DFT results

[PBEsol+D3] BeSiP2, (11-20)-oriented film, about 11 Å thick, orientation given in the ordered crystal's axes, with arsenic in place of the outermost phosphorus: computed energy gap = 0.16 eV
[HSE06@PBE] trigonal MgGeN2 (magnesium germanium nitride) (space group P3m1, No. 156), ε_biaxial = -2.25%, strain plane (0001) in the ordered-cell basis: computed largest gap near E_F = 1.738 eV, computed highest occupied to lowest unoccupied eigenvalue gap = 1.738 eV; vs measured: MgGeN2 (Pna21): band gap 4.28 eV (film, optical transmittance)
[r2SCAN meta-GGA] Fe3Co2Ni (space group P4/mmm), neutral Fe-on-Ni antisite, 24-atom cell: DOS within ~0.4 eV of E_F = 0.653 states/eV per atom, electron spin polarization in an energy window around E_F = -59.33 %, total spin magnetic moment of the cell = 54.29 Bohr magnetons, maximum atom-resolved spin moment = 2.971 Bohr magnetons
[DFT (PBE)] TiSi2 (titanium disilicide), (001)-oriented film, ~7 Å thick: vacuum work function = 4.42 eV
[WC] In6Te3Se2S, 2D sheet (remark: doubtful): ionization potential (IP) = 5.39 eV
[HSE06@PBE] sphalerite (zinc sulphide), Se dopant on a S site, on 1 of 16 sublattice sites: computed largest gap near E_F = 3.230 eV, computed highest occupied to lowest unoccupied eigenvalue gap = 3.230 eV; vs measured: undoped ZnS (zinc blende, F-43m): band gap 3.68 eV (direct, bulk)
[DFT (PBEsol)] Mg6ZnO7 (space group R-3m), N substituting for O (site 2 of 4), 4.76% N: total spin magnetic moment of the cell = 0.995 Bohr magnetons, maximum atom-resolved spin moment = 0.471 Bohr magnetons
[DFT (PBE)] tetragonal lithium indium oxide, Hg dopant on an In site, on 1 of 8 sublattice sites: a-axis lattice constant = 4.350 Å, c = 9.893 Å, mean dopant-site bond length (CN = 6) = 2.354 Å, per-atom volume change ΔV/V_0 = 2.771 %
[rev-vdW-DF2] monoclinic Hf3S4Se2 (space group C2/m, No. 12), 2D sheet, layer number N = 1: hole effective mass (harmonic mean over directions) = 0.220 m_0
[DFT-LDA] full-Heusler Ni2MnSn, (110) surface, 6.3 Å thick: DOS within ~0.2 eV of E_F = 0.564 states/eV per atom, electron spin polarization in an energy window around E_F = -18.56 %, maximum atom-resolved spin moment = 4.105 Bohr magnetons
[DFT (PBE)] trigonal NbSi5C6 (space group P3m1, No. 156), neutral C vacancy (site 2 of 6), 48-atom host supercell: DOS within ~0.4 eV of E_F = 0.230 states/eV per atom
[DFT (PBEsol)] rhombohedral ordered Mg0.2Cd0.2Zn0.6S (space group R3m, No. 160), (11-20) surface, 3.9 Å thick: E_vac − E_CBM = 3.55 eV
[B3LYP] monoclinic ordered Sn1.5Ge0.5SiN4 (space group C2, No. 5), In dopant on a Si site, on 1 of 4 sublattice sites (remark: doubtful): computed largest gap near E_F = 1.439 eV, total spin magnetic moment of the cell = 0.500 Bohr magnetons, maximum atom-resolved spin moment = 0.151 Bohr magnetons
[PET-OMAD-S (machine-learned potential)] trigonal W2CO (space group P3m1, No. 156), (11-20) surface, 4.4 Å thick: surface energy γ = 1.79 J m⁻²
[DFT (PBE)] trigonal PtSeTe (space group P3m1, No. 156), (11-20) surface, 5.9 Å thick: surface energy γ = 0.67 J m⁻²
[MACE-MPA-0 (machine-learned potential)] hexagonal CaEu (space group P-6m2, No. 187): VRH shear modulus G = 9.76 GPa, Young's modulus (Voigt–Reuss–Hill average) = 24.13 GPa, elastic constant C11 = 32.31 GPa, elastic constant C12 = 13.53 GPa, elastic constant C13 = 2.89 GPa, elastic constant C33 = 34.62 GPa
[DFT (PBE)] rhombohedral LaYSb2 (space group R-3m, No. 166): computed energy gap = 0.00 eV
[rev-vdW-DF2] monoclinic ordered Hf0.5Zr0.5S1.5Se0.5 (space group Pm, No. 6), 2D sheet, 2 layers thick (remark: doubtful): E_vac − E_CBM = 5.59 eV
[DFT (PBEsol)] SrAlGeH (space group P3m1), (11-20) surface, 4.2 Å film: computed lowest direct band-gap energy E_dir = 1.034 eV
[DFT-LDA] Janus PtSSe (remark: doubtful: it includes the strain energy of another functional's geometry): formation energy from the elements = -0.47 eV per atom
[LDA (VWN)] tetragonal ordered TlAl0.5In0.5Se2 (space group I-42m, No. 121): hole effective mass (harmonic mean over directions) = 0.460 m_0
[PET-OMat-S (machine-learned potential)] orthorhombic ordered Sn0.125Ge0.25Si0.625 (space group Amm2, No. 38): v_t (polycrystal) = 3.547 km/s, Debye characteristic temperature from elastic data = 411.8 K
[DFT (PBEsol)] monoclinic LiSbSeS (space group Cc, No. 9) (remark: doubtful: the cell and its end members may not have kept one structure): enthalpy of mixing ΔH_mix from the C2/c end members LiSbS2 and LiSbSe2 = 6.263 meV per atom
[DFT (PBE)] ThCr2Si2-type SrCo2P2 (space group I4/mmm), (101) surface, 3.5 Å film: computed energy gap = 0.00 eV